HfCaN₂ [R3̄m, rhombohedral]; r²SCANh (remark: without LO-TO splitting); top zone-centre optical mode 641 cm-1
ordered Bi₂Te₁.₅S₁.₅ [R3m, rhombohedral]; r²SCAN+rVV10 (remark: without LO-TO splitting); top zone-centre optical mode 238 cm-1
MgCrO4 [C2/m]; HSE06 (remark: without LO-TO splitting); top zone-centre optical mode 1059 cm-1
ZrSi₂O₆ [C2/c, monoclinic]; HSE06 (remark: without LO-TO splitting); top zone-centre optical mode 1116 cm-1
ordered In₀.₈₇₅Al₀.₁₂₅As [F4̄3m, cubic]; r²SCAN+rVV10 (remark: without LO-TO splitting); top zone-centre optical mode 322 cm-1
Fe₂GeO₅ [P1̄, triclinic]; r²SCAN+U (remark: without LO-TO splitting); top zone-centre optical mode 812 cm-1
BaAg2SiS4 [I-42m]; r²SCAN+rVV10 (remark: without LO-TO splitting); top zone-centre optical mode 515 cm-1
Zn₂PN₃ [Cmc2₁, orthorhombic]; r²SCAN (remark: without LO-TO splitting); top zone-centre optical mode 991 cm-1
BaAu2SiSe4 [C2221]; r²SCAN+rVV10 (remark: without LO-TO splitting); top zone-centre optical mode 415 cm-1
Mn₃Ag₄O₈ [R32, rhombohedral]; r²SCAN+U (remark: without LO-TO splitting); top zone-centre optical mode 629 cm-1
SnHgK₂Se₄ [I4̄2m, tetragonal]; HSEsol (remark: without LO-TO splitting); top zone-centre optical mode 248 cm-1
YInO3 [P63cm]; r²SCAN (remark: without LO-TO splitting); top zone-centre optical mode 640 cm-1 [lab value: highest zone-centre phonon 611 cm⁻¹ (powder, 295 K, Raman)]
ZnAg₂SiO₄ [Pc, monoclinic]; r²SCANh (remark: without LO-TO splitting); top zone-centre optical mode 944 cm-1
Sr2FeAl3O8 [P21]; r²SCAN+U (remark: without LO-TO splitting); top zone-centre optical mode 870 cm-1
sulvanite-type TaCu₃Se₄; HSEsol (remark: without LO-TO splitting); top zone-centre optical mode 290 cm-1
CdCaO₂ [P4/mmm, tetragonal]; r²SCAN0 (remark: without LO-TO splitting); top zone-centre optical mode 428 cm-1
Ge(TeO3)2 [P21/c]; r²SCANh (remark: without LO-TO splitting); top zone-centre optical mode 820 cm-1
Na₈Si₇O₁₈ [R3̄m, rhombohedral]; r²SCAN (remark: without LO-TO splitting); top zone-centre optical mode 1122 cm-1
α-Ti₄Bi₂O₁₁; r²SCANh (remark: without LO-TO splitting); top zone-centre optical mode 908 cm-1
ZnTe₆O₁₃ [R3̄, rhombohedral]; r²SCAN (remark: without LO-TO splitting); top zone-centre optical mode 781 cm-1
InFeLi₂O₄ [I4̄m2, tetragonal]; r²SCAN+U (remark: without LO-TO splitting); top zone-centre optical mode 623 cm-1
ordered CuAlSe₀.₅S₁.₅ [C2, monoclinic]; r²SCANh (remark: without LO-TO splitting); top zone-centre optical mode 442 cm-1
SiC₂N₄ [Pn3̄m, cubic]; HSE06 (remark: without LO-TO splitting); top zone-centre optical mode 2485 cm-1
V₄Sr₄O₁₁ [C2/m, monoclinic]; r²SCAN (remark: without LO-TO splitting); top zone-centre optical mode 861 cm-1
Sc4In2O9 [P-3c1]; r²SCAN (remark: without LO-TO splitting); top zone-centre optical mode 676 cm-1
α-SrSiO₃; r²SCANh (remark: without LO-TO splitting); top zone-centre optical mode 1162 cm-1
ZnMnTi2O6 [R3]; r²SCAN+U (remark: without LO-TO splitting); top zone-centre optical mode 691 cm-1
SnCrRbS₄ [Pm, monoclinic]; r²SCAN+rVV10 (remark: without LO-TO splitting); top zone-centre optical mode 356 cm-1
NbMnCl₆ [R3̄, rhombohedral]; r²SCAN+U (remark: without LO-TO splitting); top zone-centre optical mode 342 cm-1
tetragonal double perovskite GaSr₂SbO₆; r²SCAN (remark: without LO-TO splitting); top zone-centre optical mode 778 cm-1
In₂SiSe [I4̄2d, tetragonal]; r²SCANh (remark: without LO-TO splitting); top zone-centre optical mode 363 cm-1
CsCd2I5 [P21/m]; r²SCAN+rVV10 (remark: without LO-TO splitting); top zone-centre optical mode 199 cm-1